First-principles data

formula & space group & system & functional & result & experimental value \\
\hline
RbScO2 & P63/mmc & at 6 GPa & r²SCAN & lowest optical phonon at the zone centre (negative if imaginary) 78.28 cm⁻¹ & - \\
yttrium oxide iodide & R-3m & - & LDA & calculated band gap 2.0 eV & - \\
PdPt2Bi2 & R-3m & ε_biax = +2% in the (0001) plane & SevenNet-0 (machine-learned potential) & energy relative to the unstrained cell 5.333 meV/atom; mean in-plane stress, positive in tension 1.825 GPa & - \\
TaNbN & P4/nmm & - & PBEsol & elastic constant C33 428.0 GPa; elastic constant C44 94.28 GPa; Poisson's ratio (Hill average) 0.307; longitudinal speed of sound in a polycrystal 5.934 km/s; transverse speed of sound in a polycrystal 3.132 km/s; elastic Debye temperature 445.1 K & - \\
MgZn2S2Se & P3m1 & ε_biax = -1% in the (0001) plane & PBEsol & lattice constant a 3.880 Å; lattice constant c 9.711 Å; density 3.910 g/cm³; mean distance to the nearest neighbour 2.348 Å; shortest distance from Se to its first shell of neighbours 2.416 Å; longest distance from Se to its first shell of neighbours 2.572 Å & - \\
Zn2YSnN & P4/mmm & on the lattice of Mg2YSnN & LDA & density of states within about 0.2 eV of the Fermi level 0.181 states/eV per atom & - \\
GeGa2O4 & Ama2 & +2% biaxial (010) strain at constant perpendicular cell length & PBEsol & energy relative to the unstrained cell 5.434 meV/atom; mean in-plane stress, positive in tension 2.889 GPa & - \\
ZrAgGa2 & P4/mmm & at 1.5 GPa & r²SCAN & lattice constant a 4.191 Å; lattice constant c 3.937 Å; density 8.132 g/cm³; mean distance to the nearest neighbour 2.875 Å & - \\
PtPdSe4 & C2/m & ε_biax = +1.5% in the (100) plane & r2SCAN+D3(BJ)-ATM & density of states within about 0.2 eV of the Fermi level 0.310 states/eV per atom; energy relative to the unstrained cell 4.726 meV/atom; mean in-plane stress, positive in tension 2.429 GPa & - \\
InGaN2 & P-4m2 & +2% biaxial strain in the (100) plane & SCAN0 & calculated band gap 2.0 eV & In0.5Ga0.5N (alloy, wurtzite, P63mc): band gap = 1.75 eV (film, 295 K, optical absorption) \\
distrontium copper trioxide & Immm & [001] axis strained uniaxially by +2% & HSE06 & density of states within about 0.2 eV of the Fermi level 0.091 states/eV per atom; energy relative to the unstrained cell 2.724 meV/atom; uniaxial stress, positive in tension 2.948 GPa & - \\
Ba2AlTe4 & P21/m & - & GAM & calculated band gap 0.0 eV & - \\
ordered Hg0.5Cd0.5Se & R3m & - & PBEsol & lowest optical phonon at the zone centre (negative if imaginary) 20.41 cm⁻¹ & - \\
LaAuGe & P-6m2 & - & HSE06 & calculated band gap 0.0 eV & - \\
La2SnPbO2 & P4mm & - & PBEsol & highest zone-centre vibration of the computed cell 504.7 cm⁻¹; energy of mixing from LaSnO and LaPbO in the P4/nmm structure 2.703 meV/atom & - \\
CaPtAs & P-6m2 & - & HSEsol & density of states within about 0.2 eV of the Fermi level 0.359 states/eV per atom & - \\